Calculated properties

formula; symmetry; system; expt.; functional; remark; result
MnErO3; Pnma, #62; -; MnErO3 (P63cm): highest zone-centre phonon = 683 cm⁻¹ (polycrystal, 300 K, Raman); r²SCAN+U; without LO-TO splitting; highest optical phonon frequency at Γ 626 cm⁻¹
BiSbTeSe2; R3m, #160; -; -; r²SCAN+rVV10 and r²SCAN; signs depend on the cell's orientation; "piezoelectric strain tensor component d15 31.1 pC/N; piezoelectric strain tensor component d22 -8.3 pC/N; piezoelectric strain tensor component d31 -2.0 pC/N; piezoelectric strain tensor component d33 20.0 pC/N"
Ba3ZnRu2O9; P-3m1; -; -; r2SCAN; -; "mean Ba on-site force constant 117 N/m; mean Zn on-site force constant 102 N/m; mean Ru on-site force constant 505 N/m; mean O on-site force constant 162 N/m"
Cu2BiLaO2S2; P4mm, #99; -; -; r2SCAN; -; "u_rms of La along c at 298 K 0.088 Å; u_rms,⊥c(La, 298 K) 0.073 Å; u_rms of Bi along c at 298 K 0.082 Å; u_rms,⊥c(Bi, 298 K) 0.086 Å; u_rms of Cu along c at 298 K 0.144 Å; u_rms,⊥c(Cu, 298 K) 0.172 Å"
rubidium-intercalated graphite (RbC8); -; -; -; HSE06 + spin-orbit coupling; -; "a-axis Seebeck coefficient αa (undoped, T = 300 K) -5 μV/K; a-axis Seebeck coefficient αa (undoped, T = 600 K) -11 μV/K; a-axis Seebeck coefficient αa (undoped, T = 900 K) -17 μV/K; intrinsic Seebeck coefficient along the b axis at 300 K -5 μV/K; intrinsic Seebeck coefficient along the b axis at 600 K -10 μV/K; intrinsic Seebeck coefficient along the b axis at 900 K -15 μV/K"
Bi2SrBa2; Cmc21, #36; mobile holes (h⁺); -; HSE06 + spin-orbit coupling; -; "thermopower S with 1e+18 carriers/cm³ at 900 K 388 μV/K; thermopower S with 1e+19 carriers/cm³ at 900 K 414 μV/K; thermopower S with 1e+20 carriers/cm³ at 900 K 228 μV/K; thermopower S with 1e+21 carriers/cm³ at 900 K 84 μV/K"
Bi2YO4Br; P4/mmm, #123; 600 K; -; r2SCAN; -; "phonon frequency below which 50% of the heat is carried 60 cm⁻¹; phonon frequency below which 90% of the heat is carried 312 cm⁻¹"
Ga3SiCN3; Pm, #6; -; -; r2SCAN; signs depend on the cell's orientation; "e11 component of the piezoelectric stress tensor 0.70 C m⁻²; e12 component of the piezoelectric stress tensor -0.32 C m⁻²; e13 component of the piezoelectric stress tensor -0.35 C m⁻²; e15 component of the piezoelectric stress tensor -0.03 C m⁻²; e24 component of the piezoelectric stress tensor -0.12 C m⁻²; e26 component of the piezoelectric stress tensor -0.20 C m⁻²"
In2BiSbO8; Cmmm, #65; -; -; r2SCAN; -; "mean Bi on-site force constant 442 N/m; mean In on-site force constant 272 N/m; mean Sb on-site force constant 513 N/m; mean O on-site force constant 211 N/m"
Al2Ca3N4; C2/c, #15; conduction electrons; -; r²SCAN + spin-orbit coupling; -; "thermopower S with 1e+18 carriers/cm³ at 600 K -623 μV/K; thermopower S with 1e+19 carriers/cm³ at 600 K -425 μV/K; thermopower S with 1e+20 carriers/cm³ at 600 K -232 μV/K; thermopower S with 1e+21 carriers/cm³ at 600 K -78 μV/K"
MgCdZn2Se4; I-42m; at 300 K; -; r²SCAN+rVV10; -; "phonon frequency below which 50% of the heat is carried 33 cm⁻¹; phonon frequency below which 90% of the heat is carried 92 cm⁻¹"
B2 MgDy; -; -; -; r2SCAN; -; phonon energy at which the cumulative resistivity at 77 K reaches 50% of its total 7.7 meV